Compound, Symmetry, System, Functional, Remark, Result, observed
HfTi7Si8, Pm, -1% uniaxial strain along [010], MACE-MPA-0 (machine-learned potential), -, cell volume per atom 15.0 A^3/atom, -
Pb2CGe, P-4m2, -, SevenNet-l3i5 (machine-learned potential), -, bulk modulus 46 GPa, -
FeB-type TiSi, Pnma, uniaxial strain ∥ [100]: -3.6%, LDA, -, length of lattice vector a 6.179 Å; b lattice parameter 3.646 Å; cell length c 4.962 Å; D_calc 4.512 g cm⁻³; mean nearest-neighbour (NN) spacing 2.456 Å; shortest Ti nearest-neighbour distance 2.525 Å, "TiSi (Pnma): a = 6.55, b = 3.64, c = 4.99 Å (published cell of synthetic TiSi, on the paper's own axes); unstrained TiSi (Pnma): density 4.21 g/cm³ (X-ray)"
rock-salt HfC, -, -, LDA, doubtful: it includes the strain energy of another functional's geometry, ΔHf -1.07 eV atom⁻¹, formation enthalpy -219 kJ/mol (NaCl type)
monoclinic CoPt2Ni3, Cm, -, EAM (force field), -, bulk modulus 200 GPa, -
monoclinic Pt3PdGeSi3, Pm, 16 GPa, TPSS, -, average DOS within approximately ±0.2 eV of the Fermi level 0.218 states/eV per atom, -
rhombohedral InCu3S3, R-3, -, MACE-MPA-0 (machine-learned potential), -, bulk modulus 55 GPa, -
orthorhombic LiGaVS4, Imma, +1% isotropic strain within the (100) plane, GGA-PBEsol, -, maximum first-shell S–neighbour separation r_max 2.539 Å; out-of-plane strain normal to (100) -1.113 %, -